Simulation summary

In experiments on CdTe (F-43m), the volume is 34.01 Å³/atom (diffraction). With r²SCAN, we obtain for hexagonal CdTe a volume of 35 Å^3/atom. When BiFeO3 (R3c) is measured, the volume is 12.46 Å³/atom (298 K, diffraction). With LDA, we obtain for super-tetragonal BiFeO3 a volume of 13 Å^3/atom. With PET-OMat-S (machine-learned potential), we obtain for Mn5FeSn2 in Amm2 a volume of 14 Å^3/atom. Calculations on Sn2Ge3Se2Te3 in Cm (ε_biax = +1.5% in the (001) plane) with PBEsol yield a volume of 27 Å^3/atom. Calculations on ScInN2 in P2/m with PET-OMAD-S (machine-learned potential) yield a volume of 12 Å^3/atom. Calculations on InGaN2 in P3m1 with PBE yield a volume of 14 Å^3/atom. With PET-OMat-S (machine-learned potential), we obtain for TaWN2 in P-6m2 a volume of 11 Å^3/atom. With SevenNet-l3i5 (machine-learned potential), we obtain for K2AuF4 in C2/m a volume of 19 Å^3/atom. Experiment gives unstrained HfO2 (P21/c) a volume of 11.53 Å³/atom (diffraction). Calculations on o-HfO2 in Pca2_1 (-2.4% [010] uniaxial strain) with vdW-DF yield a volume of 12 Å^3/atom. Calculations on CSi3 in R3m with MACE-MPA-0 (machine-learned potential) yield a volume of 15 Å^3/atom. With PET-MAD-S 1.6 (machine-learned potential), we obtain for Y2ScInN4 in C2/m (ε_biax = +2% in the (100) plane) a volume of 14 Å^3/atom. With optB88-vdW, we obtain for PbSiP2 in R3m (ε_biax = +1.6% in the (0001) plane) a volume of 28 Å^3/atom. With rev-vdW-DF2, we obtain for PdSeS in P2_1/c (-2% [001] uniaxial strain) a volume of 21 Å^3/atom. With PET-OMat-S (machine-learned potential), we obtain for Li4AgCuBi2 in R3m a volume of 19 Å^3/atom. Calculations on ordered Si0.25Ge0.75 in P-6m2 with PBEsol yield a volume of 22 Å^3/atom. With PET-MAD-S 1.6 (machine-learned potential), we obtain for CsKCa2Sb2 in Pmmm a volume of 46 Å^3/atom.